Calculated properties

TiMoRe2 (Fm-3m) by r2SCAN → mean atomic volume 15 A^3/atom
trigonal K2Mg3Mo6O16 (P-3m1, no. 164) by r2SCAN, with faces that a learned potential relaxed and DFT didn't → formation energy of a 5 nm nanoparticle from MLIP-relaxed slabs (no DFT relaxation) -2.213 eV per atom
triclinic PdPt3S4Sn4 (001) surface (P-1, no. 2) by the study of adsorption in HSE06+D4 (starting from r2SCAN+rVV10's structures) → HSE06-D4 adsorption energy of CO -1.08 eV
monoclinic Ni9Pt (P2/m, no. 10) by r2SCAN → calculated density 10.79 g cm⁻³, decomposition energy ΔEd (compound minus competing phases) 49 meV atom⁻¹, atomization energy per atom 4.74 eV per atom, DOS at EF 1.18 per eV per atom
tetragonal PS4Sm (101) surface (I41/acd, no. 142) by HSE06, as a correction to r2SCAN (remark: 4f levels left out) → EA (HSE06) 3.34 eV
tetragonal Ge2O6Sn (110) surface (P42/mnm, no. 136) by r2SCAN → surface formation energy 1.1 J/m2
monoclinic Fe3GaMn (P21/m, no. 11) by r2SCAN → net magnetic moment μ 2.2 μB/atom
Lu4Ta12O35S (P1) by r2SCANh → theoretical energy gap including spin-orbit interaction 3.20 eV, calculated density 9.02 g cm⁻³, decomposition energy ΔEd (compound minus competing phases) 36 meV atom⁻¹
pyrite-type As2Pd by r2SCAN+rVV10 → calculated density 7.86 g cm⁻³, atomization energy per atom 3.88 eV per atom, DOS at EF 0.137 per eV per atom; vs experimental value: density 7.94 g/cm³ (pyrite, 298 K)
hexagonal Al3CuY2 (P63/mmc, no. 194) by r2SCAN → net magnetic moment μ 0.0 μB/atom
tetragonal Al5As9In4 (I-4m2, no. 119) by r2SCAN → mean atomic volume 25 A^3/atom
WB2 (P-6m2) by r2SCAN → net magnetic moment μ 0.0 μB/atom
Ta2VO3(AsO4)3 (P2/c), (010) surface by r2SCAN+rVV10 → IE (semilocal DFT) 9.61 eV, χ (semilocal DFT) 7.31 eV
half-Heusler CoNbSb by r2SCAN → mean atomic volume 18 A^3/atom
BaLaPtSi3 (Cmme) by r2SCAN → net magnetic moment μ 0.0 μB/atom
Pt8Te7 (R3m) by r2SCAN+rVV10 → calculated density 11.40 g cm⁻³, decomposition energy ΔEd (compound minus competing phases) 116 meV atom⁻¹, atomization energy per atom 4.66 eV per atom, DOS at EF 0.50 per eV per atom
HfTa (Cmmm) by r2SCAN → theoretical Eg 0.0 eV
Li4Cu2SbAsS8 (P-4) by r2SCAN → bulk modulus B 43 GPa
PaPt5Al (P4/mmm), (111) surface by r2SCAN → surface formation energy 1.7 J/m2
triclinic H2N3O9Rb (P1, no. 1) by r2SCAN+rVV10 → bulk modulus B 12 GPa
hexagonal AlN5Nb4 (10-10) surface (P63/mmc, no. 194) by r2SCAN → surface formation energy 2.6 J/m2
tetragonal CaNi2O2 (I41/amd, no. 141) by r2SCAN → mean atomic volume 13 A^3/atom
LiBe2BO4 (I-42m) by an optimally tuned hybrid (PBE-based) → theoretical difference between the minimum direct gap and the fundamental gap with the optimally tuned hybrid functional 0.05 eV, short-range HFX fraction αSR (tuned) 36.1 %, Wannier function spread (tuning orbital) 0.78 Å²
Sc4Hf8Ta4C15 (P2/c), dilute O solute by r2SCAN → ΔH_sol(O on C site) -7.26 eV, solution energy of O on the C site at saturation -0.52 eV, ΔV per O-for-C substitution -4.8 Å3
orthorhombic ScSi (Pnma, no. 62) by r2SCAN → shear modulus 78 GPa, Young modulus 189 GPa
tetragonal In8Mg8Ni7Rh8Ru (I-4m2, no. 119) by r2SCAN → net magnetic moment μ 0.0 μB/atom
monoclinic Hf3N40NbZn19Zr16 (Cm, no. 8) by r2SCAN → formation energy per atom -1.1 eV per atom
monoclinic BiO7Sr4 (P21, no. 4) by HSE06 → theoretical Eg 2.4 eV
orthorhombic NNiY2 (101) surface (Cmcm, no. 63), spin polarisation off by r2SCAN → work function φ 2.9 eV
Ca12IrPb4 (Im-3m), (211) surface by r2SCAN → work function φ 2.9 eV
MoN (Pm-3m) by r2SCAN → shear modulus 208 GPa, Young modulus 516 GPa; vs experimental value: MoN (P63mc): shear modulus 190 GPa (ultrasonic sound velocities)
PdPt5 (Cmmm), (131) surface by r2SCAN → work function φ 5.6 eV